## cubic PbF2 in Fm-3m, -2.4% biaxial strain in the (001) plane
GGA-PBE results
volume: 17.5 Å³/atom
measured: unstrained PbF2 (Fm-3m): volume 17.38 Å³/atom (diffraction)

## HfZr2TiO8 in Pmm2
GGA-PBE results
formation energy: -3.29 eV/atom